DFT results

Task: estimate the SCAN0 result for BaAlBO$_{3}$F$_{2}$ [P-62c, No. 190].
Answer: calculated widest gap in the density of states around E$_{F}$ 9.462 eV and calculated E$_{LUMO}$ − E$_{HOMO}$ 9.462 eV
When it is measured, the optical gap is 7.52 eV (UV absorption edge).

Task: estimate the MS0 result for the (11-20) face of BaInTeO$_{6}$ [P312, No. 149] (5.5 Å thick film).
Answer: WF 7.18 eV